DFT (PBE) gives Si substituting for Ga in InGaS3 (R32) (1 in 6) a lattice constant a of 6.444 Å, a lattice constant c of 17.37 Å, a mean distance from the doped site to its 6 nearest neighbours of 2.404 Å and a change in volume per atom of 0.273 %.
DFT (PBEsol) gives the (010) surface of AgAlSSe (Cc) (8.2 Å film) a calculated band gap of 1.79 eV.
PBEsol+D3(BJ) predicts that a 2D sheet of Bi2O2ClBr (P2_1/m) (1 ML) has a calculated smallest direct gap of 2.458 eV.
HSE06 hybrid DFT predicts that a (11-20)-cut slab of Mg2SrCO (film thickness ~8 Å, plane indexed on the ordered lattice, Pb replacing the outermost Sr atoms) has a calculated smallest direct gap of 1.217 eV.
DFT (PBEsol) gives a neutral gallium vacancy defect (v_Ga) in zinc-blende GaSb (F-43m) (in the gallium-rich limit, using a cell of 32 atoms) (remark: doubtful) a formation energy of 1.40 eV.
DFT (PBE) gives a (010)-oriented surface of BiGaZr2 (Amm2) (film 5.9 angstroms in thickness) (remark: doubtful: it includes the strain energy of another functional's geometry) a surface energy of 1.43 J/m2.
DFT (PBE) predicts that Cd3ZnS2Se2 (Pm) has a lattice constant a of 7.283 Å, a lattice constant b of 4.201 Å and a lattice constant c of 7.306 Å.
DFT (PBE) gives bismuth incorporated on the niobium sublattice (Bi_Nb) in a sheet of NbSe2 (x_Bi = 8.33%) a height between the outermost atoms of 3.542 Å, a mean distance from the doped site to its 6 nearest neighbours of 2.901 Å and a change in area per atom of 2.671 %.
DFT-LDA gives a (11-20)-oriented surface of GaIn2P2As (P3m1) (film 4.1 angstroms in thickness) (remark: doubtful: it includes the strain energy of another functional's geometry) a surface energy of 0.61 J/m2.
PET-OMat-S (machine-learned potential) gives Heusler InCu2Sc (Fm-3m) a volume of 16.5 Å³/atom. In the lab, it shows a volume of 16.09 Å³/atom (diffraction).
MACE-MPA-0+D3(BJ) (machine-learned potential) gives RbCuTe (P4/nmm) a volume of 28.2 Å³/atom.
DFT (PBEsol) predicts that a (100)-oriented surface of Cr3GeN (P-42_1m) (film 10.6 angstroms in thickness) (remark: doubtful) has a work function of 3.85 eV.
DFT (PBEsol) gives W2CaBaO8 (I-4) a lattice constant a of 5.449 Å and a lattice constant c of 11.87 Å.
PET-OMAD-S (machine-learned potential) gives the (010) surface of AuSe (C2/m) (3.7 Å film) a surface energy of 0.60 J/m2.
PBE+D3(BJ) gives a 2D sheet of WSSe (P-3m1) (N = 2 layers) a cleavage energy of 0.57 J/m2.
DFT (PBEsol) predicts that Nb2PbBaO6 (P4/mmm) has a density of states within about 0.4 eV of the Fermi level of 0.301 states/eV per atom.
DFT (PBE) predicts that a 2D sheet of BiSbSeTe2 (remark: doubtful) has an electron affinity of 4.36 eV.
DFT-LDA gives a (101)-oriented surface of tetragonal HgCu2I4 (film 5.6 angstroms in thickness) an electron affinity of 4.25 eV.
PBE+D3(BJ) predicts that a 2D sheet of PtSTe (P6_3mc) (N = 5 layers) has a density of states within about 0.2 eV of the Fermi level of 0.524 states/eV per atom.
PET-OMat-S (machine-learned potential) gives FeCu (P4/mmm) a shear modulus (Hill average) of 61.94 GPa, a Young's modulus (Hill average) of 163.3 GPa, a Poisson's ratio (Hill average) of 0.318, a longitudinal speed of sound in a polycrystal of 5.262 km/s, a transverse speed of sound in a polycrystal of 2.718 km/s and an elastic Debye temperature of 397.7 K.
DFT (PBE) predicts that Al2TaSc (Pmn2_1) has a volume of 18.7 Å³/atom.
RPBE predicts that phosphorus incorporated on the silicon sublattice (P_Si) (next to 1 Ge and 3 Si) in GeSi3 (P3m1) (sublattice concentration 1/27) (remark: doubtful) has a substitution energy of 0.38 eV.
DFT (PBE) gives a neutral Lu-on-In antisite in LuAu2In (Fm-3m) (32-atom cell) a mean outward shift of the defect site's first shell of neighbours of -0.085 Å and a largest shift of a host atom of 0.085 Å.
r2SCAN meta-GGA gives LiNaH4O2Cl2 (Cmcm) an electron effective mass of 0.47 m_e.
DFT (PBE) predicts that InScYN3 (Amm2) has a density of 5.247 g/cm³, a mean distance to the nearest neighbour of 2.186 Å, a lattice constant a of 4.805 Å, a lattice constant b of 11.53 Å, a lattice constant c of 6.644 Å and a mean distance from Sc to its 5 nearest neighbours of 2.257 Å.
DFT (PBEsol) predicts that Ag6AsPO8 (P23) (remark: doubtful) has a mean distance from P to its 4 nearest neighbours of 1.560 Å and a mean distance from As to its 4 nearest neighbours of 1.713 Å.
r2SCAN meta-GGA predicts that a (110)-oriented surface of Al7Co (P2/m) (film 9.6 angstroms in thickness) (remark: doubtful: it includes the strain energy of another functional's geometry) has a surface energy of 0.73 J/m2.
vdW-DF2 gives a 2D sheet of TiS2 (P-3m1) (1 ML) (remark: doubtful: it includes the strain energy of another functional's geometry) a formation energy of -1.42 eV/atom.
HSE06 hybrid DFT predicts that the (11-20) surface of Ga2Al3As5 (Cm) (8.0 Å film) has a calculated smallest direct gap of 2.184 eV.
PET-OMAD-S (machine-learned potential) gives wurtzite HgSe a formation energy of -0.20 eV/atom. In the lab, HgSe (sphalerite, F-43m) shows a formation enthalpy of -59.413 kJ/mol (298 K).
DFT (PBE) predicts that a (001)-oriented surface of orthorhombic ZnSb (Pbca) (film 12.3 angstroms in thickness) has an ionization potential of 4.49 eV.
DFT (PBEsol) predicts that nitrogen incorporated on the oxygen sublattice (N_O) in NbOCl3 (P-42_1m) (x_N = 25%) has a net spin moment of the cell of 1 μB and a largest spin moment on one atom of 0.910 μB.